First-principles data

Compound, Space group, Functional, Remark, Result, lab value
C4H9NO2S, "P-1, no. 2", hybrid DFT (HSE06), -, calculated band-gap energy 5.6 eV, -
RbNbOBr4, "C2, no. 5", r²SCAN+rVV10 shifted to the HSE06 gap, -, long-wavelength limit of the optical refractive index n_∞ 2.09; high-frequency relative permittivity 4.36; index of refraction n for 589 nm light 2.24; static electronic birefringence 0.234; optical birefringence at 589 nm 0.383; Abbe number 6.9, -
Sr2PtAg, "P2_1/m, no. 11", DFT (r2SCAN), "metallic, and in good metals electrons carry most of the heat", K/G 2.04; longitudinal sound velocity 3.19 km s⁻¹; transverse sound velocity 1.74 km s⁻¹; average sound velocity 1.94 km s⁻¹; characteristic Debye temperature Θ 189 K; minimum phonon thermal conductivity 0.40 W m-1 K-1, -
La2Cr2Si2N, "C2/m, no. 12", DFT (r2SCAN), "metallic, and in good metals electrons carry most of the heat", K/G 1.44; longitudinal sound velocity 5.65 km s⁻¹; transverse sound velocity 3.39 km s⁻¹; average sound velocity 3.75 km s⁻¹; characteristic Debye temperature Θ 421 K; minimum phonon thermal conductivity 0.98 W m-1 K-1, -
Sr2RuAuN, "P4/mmm, no. 123", DFT (r2SCAN), -, electron occupation of the 4d subshell per ruthenium atom 7.2; band center ε_4d − E_F of occupied Ru states -1.80 eV; electron occupation of the 5d subshell per gold atom 9.9; band center ε_5d − E_F of occupied Au states -4.38 eV; electron occupation of the 2p subshell per nitrogen atom 4.2; band center ε_2p − E_F of occupied N states -4.25 eV, -
V5Rh6Ga, "Immm, no. 71", DFT (r2SCAN), -, elastic constant C44 135 GPa; elastic constant C55 162 GPa; elastic constant C66 124 GPa, -
Rb2MnIr3O12, "R-3m, no. 166", DFT (r2SCAN), -, formation energy per atom -1.2 eV/atom, -
Sc5NbZn4, "P4/mmm, no. 123", DFT (r2SCAN), -, interband imaginary permittivity ε″ at 3 eV 12; interband imaginary permittivity ε″ at 5 eV 6.9, -
V2Fe3Ni3, Pmmm, DFT (r2SCAN), "metallic, and in good metals electrons carry most of the heat", K/G 2.00; longitudinal sound velocity 6.04 km s⁻¹; transverse sound velocity 3.31 km s⁻¹; average sound velocity 3.69 km s⁻¹; characteristic Debye temperature Θ 488 K; minimum phonon thermal conductivity 1.4 W m-1 K-1, -
BaDy2CuO5, "Pnma, no. 62", r²SCAN+U, -, cell volume per atom 14 Å³ per atom, volume = 13.81 Å³/atom (diffraction)
Y2Rh2Al, "C2/c, no. 15", DFT (r2SCAN), -, interband imaginary permittivity ε″ at 3 eV 15; interband imaginary permittivity ε″ at 5 eV 6.4, -
Y2Se3, "Fddd, no. 70", r²SCAN+rVV10, -, elastic shear modulus 29.1 GPa; E-modulus 72.2 GPa; Poisson ratio (ν) 0.24; crystal density 4.82 g/cm3; inverse volume compressibility 45.8 GPa; universal elastic anisotropy (A_U) 0.33, density = 5.13 g/cm³
Sm2Tl, "Pmmn, no. 59", DFT (r2SCAN), -, bare conduction-electron plasma energy E_p 1.96 eV; minimum unscreened plasma energy over polarizations 1.86 eV; lowest plasmon energy ħω_pl 11.70 eV; solar-weighted absorptance of an optically thick sample 47 %; visible transmittance T_vis at a film thickness of 10 nm 26 %; hyperbolic bandwidth 0.00 eV, -
Bi2CmO4I, "P4/mmm, no. 123", DFT (r2SCAN), -, electron occupation of the 6s subshell per bismuth atom 1.7; mean energy of the filled bismuth 6s states measured from the valence band edge -9.34 eV; electron occupation of the 6p subshell per bismuth atom 1.5; mean energy of the filled bismuth 6p states measured from the valence band edge -4.28 eV; Cm 6d electron count per atom (filled states) 1.1; center of gravity of occupied Cm 6d states relative to the valence band edge E_v -3.88 eV, -
Mn2Pd5Ga, "Pbam, no. 55", DFT (r2SCAN), -, manganese 3d density of states at the Fermi energy per eV per manganese atom 0.13; palladium 4d density of states at the Fermi energy per eV per palladium atom 0.13; gallium 4s density of states at the Fermi energy per eV per gallium atom 0.073; gallium 4p density of states at the Fermi energy per eV per gallium atom 0.31, -
CoSn2F11, Ibam, r²SCAN+U, -, electron occupation of the 2p subshell per fluorine atom 5.6; mean energy of the filled fluorine 2p states measured from the valence band edge -2.03 eV, -
V2WMo, "F-43m, no. 216", DFT (r2SCAN), -, bulk modulus K 245 GPa, -
AgCo2Te4, "Fd-3m, no. 227", hybrid DFT (HSE06), -, calculated band-gap energy 0.0 eV, -
Y6Se5, "C2/m, no. 12", r²SCAN+rVV10, -, DOS at the Fermi level 0.50 per eV per atom, -
FeRh8Pt2, C2/m, DFT (r2SCAN), -, bulk modulus K 266 GPa, -
MgAs4, "P2_1/c, no. 14", DFT (r2SCAN), -, bulk modulus K 50 GPa, -
Sm(OH)2F, "P2_1/m, no. 11", DFT (r2SCAN), -, conduction-band effective mass 0.66 m₀, -
Cs2LaCeS4, "P2/m, no. 10", r²SCAN+rVV10, -, convex hull distance ΔE_hull 3 meV per atom; atomisation energy per atom 4.97 eV/atom; crystal density 4.38 g/cm3, -
SrNi2Al9, "P6/mmm, no. 191", DFT (r2SCAN), "metallic, and in good metals electrons carry most of the heat", electronic thermal conductivity κ_e at room temperature estimated using the Wiedemann-Franz law 36 W m-1 K-1; K/G 1.60; longitudinal sound velocity 6.75 km s⁻¹; transverse sound velocity 3.94 km s⁻¹; average sound velocity 4.37 km s⁻¹; characteristic Debye temperature Θ 501 K; minimum phonon thermal conductivity 1.2 W m-1 K-1, -